beta-FeB (Pnma)
functional: GGA-PBE
volume: 8.0 Å³ per atom
lab value: volume = 8.23 Å³/atom (300 K, diffraction)

hexagonal ZrC (zirconium carbide) (P63mc)
functional: GGA-PBEsol
volume: 14.6 Å³ per atom
lab value: ZrC (Fm-3m): volume = 12.98 Å³/atom (298 K, diffraction)

SrHfCu10 (P6/mmm)
functional: LDA
volume: 13.5 Å³ per atom

monoclinic ordered NbAs0.5P0.5 (Pc)
functional: GGA-PBEsol
volume: 16.3 Å³ per atom